DFT results

According to HSE06+D3(BJ), Hf2TiSSe5 in #8 has a cell volume per atom of 22.2 Å³ per atom.
According to PET-OMAD-S (machine-learned potential), W2TiC3 in #139 has a cell volume per atom of 10.1 Å³ per atom.
According to optPBE-vdW, CuGeTe in #31 has a cell volume per atom of 22.2 Å³ per atom.
According to r²SCAN, Nb2VMn3 in #123 (+2% equibiaxial strain in (110)) has a cell volume per atom of 13.7 Å³ per atom.
According to LDA, AlBN2 in #156 (+0.5% equibiaxial strain in (0001)) has a cell volume per atom of 8.0 Å³ per atom.
At the PET-MAD-S 1.6 (machine-learned potential) level, ordered Ge0.75Sn0.25 in #187 shows a cell volume per atom of 26.1 Å³ per atom.
At the HSE06 level, Cu3Sn in #194 shows a cell volume per atom of 14.4 Å³ per atom. Measurements on Cu3Sn (Cmcm) find a volume of 14.27 Å³/atom (293 K, diffraction).
According to r²SCAN, Ga5AlN2P4 in P3m1 (-1.6% biaxial strain in the (11-20) plane) has a cell volume per atom of 16.9 Å³ per atom.
At the r2SCANh level, c-TiS2 shows a cell volume per atom of 19.6 Å³ per atom. As measured, TiS2 (C2/m) has a volume of 39.12 Å³/atom (diffraction).
According to r2SCAN+rVV10, BeCu2SiTe4 in #121 has a cell volume per atom of 24.8 Å³ per atom.
According to r2SCAN+SOC, MgZrPdAg in #216 has a cell volume per atom of 18.1 Å³ per atom.
At the HSE12s level, HfCuNiAl in #186 shows a cell volume per atom of 14.7 Å³ per atom.
According to r²SCAN, chalcopyrite BeSiN2 (at a pressure of 5 GPa) has a cell volume per atom of 8.2 Å³ per atom. When BeSiN2 (Pna21) at ambient pressure is measured, the volume is 8.36 Å³/atom (diffraction).
At the PBEsol level, In3GaS4Te2 in P1 shows a cell volume per atom of 28.7 Å³ per atom.
At the SevenNet-l3i5 (machine-learned potential) level, Cs3AgTe in #176 shows a cell volume per atom of 49.7 Å³ per atom.
According to MACE-MPA-0 (machine-learned potential), TlAlS2 in #15 (remark: doubtful: it relaxed to a cell whose proportions differ from the given one's by over 8%) has a cell volume per atom of 28.1 Å³ per atom.
At the rev-vdW-DF2 level, Bi2O3 in #160 shows a cell volume per atom of 19.2 Å³ per atom. When Bi2O3 (P-421c) is measured, the volume is 16.91 Å³/atom (diffraction).
At the SOGGA level, Mg2CuAlSe4 in #121 (+1.5% equibiaxial strain in (100)) shows a cell volume per atom of 23.6 Å³ per atom.
At the r2SCAN+D3(BJ) level, Ta5Sn in #65 shows a cell volume per atom of 18.2 Å³ per atom.
At the r²SCAN level, AgBTe2 in #9 (at a pressure of 4 GPa) (remark: doubtful: it relaxed to a cell whose proportions differ from the given one's by over 8%) shows a cell volume per atom of 24.1 Å³ per atom.
At the r²SCAN level, ordered Cd0.2Mg0.8Se0.8Te0.2 in #44 shows a cell volume per atom of 28.1 Å³ per atom.
According to r²SCAN, Pt2Ni2AgIrAl6 in #107 has a cell volume per atom of 13.6 Å³ per atom.
According to AM05, Ba2SrAs2 in #164 has a cell volume per atom of 35.9 Å³ per atom.
According to r²SCAN, SnHf2SiO8 in P2/m has a cell volume per atom of 11.3 Å³ per atom.
According to LAK, Pd3CuSn2 in #123 has a cell volume per atom of 17.7 Å³ per atom.
According to HSE06, SrFeCoSi2 in #119 has a cell volume per atom of 16.7 Å³ per atom.
According to PET-OMat-S (machine-learned potential), NiGaSb in R-3m has a cell volume per atom of 18.4 Å³ per atom.
At the HSE06 level, MgVSn in #129 (at a pressure of 4 GPa) shows a cell volume per atom of 18.4 Å³ per atom.
According to LDA, Sc2MoAl3 in #166 has a cell volume per atom of 17.1 Å³ per atom.
At the PBEsol level, NaIO3 in P63 shows a cell volume per atom of 16.3 Å³ per atom. Experimentally, NaIO3 (Pna21) has a volume of 14.94 Å³/atom (diffraction).
According to PBEsol, α-cristobalite SiO2 in #92 has a cell volume per atom of 14.8 Å³ per atom. In the lab, SiO2 (P41212) shows a volume of 14.36 Å³/atom (301 K, diffraction).
At the SevenNet-l3i5 (machine-learned potential) level, tetragonal perovskite SrZrO3 shows a cell volume per atom of 14.4 Å³ per atom. Experiment gives SrZrO3 (Pnma) a volume of 13.79 Å³/atom (diffraction).